KP$_2$N$_3$F$_2$ (P$\bar{3}$1m) by r2SCAN => volume 14.5 Å³ per atom
ScCaLiN$_2$ (Cmc2$_1$) by r²SCAN+rVV10 => volume 13.2 Å³ per atom
AlAuBr$_4$ (P$\bar{4}$2c) by r2SCAN => volume 33.0 Å³ per atom
SbBr$_3$ (antimony tribromide) (P31c) by r²SCAN+D3 => volume 36.0 Å³ per atom; vs measured: SbBr3 (P212121): volume = 34.39 Å³/atom (diffraction)
ZnFe$_3$C (R$\bar{3}$m) by r2SCAN => volume 11.3 Å³ per atom
SnCd$_4$RbAs$_2$ (R$\bar{3}$m) by PBEsol => volume 27.5 Å³ per atom
Rb2NaAlBi2 (Ibam) by r²SCAN+rVV10 => volume 35.9 Å³ per atom
AuRbSe (Cmcm) by r²SCAN+rVV10 => volume 31.3 Å³ per atom; vs measured: volume = 31.76 Å³/atom (diffraction)